Computed values

formula; symmetry; method; result; expt.
Li4RuTcO6; C2; r²SCAN; "electron density of states mass 15 m_e; effective density of conduction states at 300 K 1.4e+21 per cm³; distance to the next conduction band of its spin 0.39 eV; hole mass 29 m_e; hole density of states mass 22 m_e; effective density of valence states at 300 K 2.5e+21 per cm³"; -
Cs2LiScAt6; Fm-3m; r2SCAN+rVV10; "mean Bader basin volume (Cs) 42.0 Å³; mean Bader basin volume (Li) 4.3 Å³; mean Bader basin volume (Sc) 12.0 Å³; mean Bader basin volume (At) 54.9 Å³"; -
La2Pt6GaSi; Pmmn; r²SCAN; "plasma frequency 3.51 eV; rms Fermi velocity 4.48 ×10⁵ m/s; resistivity times mean free path 19.5 ×10⁻¹⁶ Ω m²; lowest plasma frequency 3.16 eV; highest plasma frequency 3.68 eV; resistivity times mean free path along best axis 17.8 ×10⁻¹⁶ Ω m²"; -
cadmium selenide (CdSe); P63/m; r2SCAN+rVV10; volume 35 Å³/atom; CdSe (P63mc): volume 28.05 Å³/atom (diffraction)
Sn7F16; C2/c; r2SCAN+rVV10; "shear modulus 12.6 GPa; Young's modulus 32.0 GPa; Poisson ratio 0.27; density 4.97 g/cm³; hydrostatic bulk modulus 21.9 GPa; universal anisotropy index 1.7"; -
Li3Tc2O6; C2/m; r²SCAN; mean electron effective mass 2.10 m_e; -
BaPtAuSb2; P21/m; r2SCAN+rVV10; "colour CIELAB (L*) 72; colour CIELAB (a*) -1; colour CIELAB (b*) -2; colour CIELAB (C*) 2"; -
In3SnTe4; I4/mmm; r2SCAN+rVV10; "reflectance (450 nm) 58 %; reflectance (550 nm) 56 %; reflectance (633 nm) 46 %; reflectance (650 nm) 45 %"; -
MoPt2Ag; P4/mmm; r²SCAN; "plasma frequency 5.91 eV; rms Fermi velocity 6.05 ×10⁵ m/s; resistivity times mean free path 9.41 ×10⁻¹⁶ Ω m²; lowest plasma frequency 5.50 eV; highest plasma frequency 6.10 eV; resistivity times mean free path along best axis 8.93 ×10⁻¹⁶ Ω m²"; -
Pd3PtIn2; Cmmm; r²SCAN; "electrons per atom (filled shells, In 5p) 2.0; band centre from the Fermi level (filled shells, In 5p) -4.07 eV"; -
K2MgSnTe4; I-42m; r2SCAN+rVV10; volume 34 Å³/atom; -
Fr2CrBr4; I4/mmm; r2SCAN+U+rVV10; "electrons per atom (filled shells, Cr 3d) 4.6; band centre from the Fermi level (filled shells, Cr 3d) -2.61 eV; electrons per atom (filled shells, Br 4p) 5.6; band centre from the Fermi level (filled shells, Br 4p) -3.53 eV"; -